cesium gold manganese bromide Cs2AuMnBr6 (I4/mmm, #139), (100) surface plane, 3.9 Å film by r2SCAN meta-GGA → largest spin moment on one atom 3.905 μB
MnAs2F12, sheet by LDA+U → largest spin moment on one atom 4.555 μB
copper cobalt bromide Cu2CoBr4 (I-42m, #121), (101) surface plane, 9.9 Å film by r2SCAN meta-GGA → largest spin moment on one atom 2.474 μB
MgV4O10 (Amm2) by HISS → largest spin moment on one atom 0.770 μB
AlSeO4F (P-1, #2), neutral fluorine vacancy, 28-atom cell by optPBE-vdW (remark: doubtful: the cell, or its vacuum, may be too small for this result) → largest spin moment on one atom 0.264 μB
wolframite nickel tungstate by PBEsol+SOC (remark: not the ground state) → largest spin moment on one atom 1.541 μB, largest orbital moment on one atom, in size 0.163 μB [experiment: ordered moment = 2.25 μB (single crystal, for Ni, single-crystal neutron diffraction)]
BeCu2I4 (I-42m), Mg substituting for Cu, 1 in 10 by r2SCAN meta-GGA (remark: doubtful) → largest spin moment on one atom 0.420 μB
europium hydride bromide (EuHBr) (P4/nmm, #129) by r2SCAN meta-GGA → largest spin moment on one atom 6.574 μB